Ir3Ge2 [P-3m1] by r2SCAN -> cell volume per atom 15.4 Å³ per atom
CuLiO2Sr [P-4m2], SL with (m, n) = (2, 2) by MACE-MPA-0 (machine-learned potential) -> heat of formation -1.79 eV/atom
cubic monocalcium silicate perovskite by PBEsol -> hole effective mass mh* harmonically averaged over directions 0.858 mₑ
A15 V3Si [Pm-3n] by r²SCAN+SOC -> heat of formation -0.51 eV/atom; vs measured: formation enthalpy = -36 kcal/mol (298 K)
LaZnAlGaGe [P4mm], 1 + 1 superlattice by PET-OMat-S (machine-learned potential) -> cell volume per atom 20.4 Å³ per atom
Mg2Rh2Ga3 [C2/m] by r2SCAN -> crystal density 6.644 g/cc, average nearest-neighbor distance 2.553 Å, unit-cell parameter b 3.799 Å, conventional-cell β 110.9 degrees, mean nearest-neighbour (NN) distance of rhodium for a coordination number of 10 2.681 Å
niobium gallium carbide (Nb2GaC) [R3m] by LAK (remark: doubtful: it includes the strain energy of another functional's geometry) -> heat of formation -0.54 eV/atom
ScSb [P63/mmc] by MACE-MPA-0 (machine-learned potential) -> heat of formation -0.94 eV/atom; vs measured: ScSb (Fm-3m): formation enthalpy = -224 kJ/mol (298 K, direct synthesis calorimetry)
Ba2Cu2BiAs [P-3m1], 2 + 2 superlattice by PET-MAD-S 1.6 (machine-learned potential) -> heat of formation -0.78 eV/atom
BaAg2 [P6/mmm] by PBEsol+D3(BJ) -> power reflection coefficient at 589 nm 61.07 %, optical constant n at 589 nm 1.690, extinction coefficient at 589 nm 3.183, optical constant n at 193 nm 0.921, extinction coefficient at 193 nm 1.435
HfTaSi [Pnma] by AM05 -> density of electronic states g(E) within roughly 0.4 eV on either side of the Fermi level 0.545 states/eV per atom
Au3BiInSb [Cmmm], SL with (m, n) = (1, 1) by SG4 -> density of electronic states g(E) within roughly 0.4 eV on either side of the Fermi level 0.469 states/eV per atom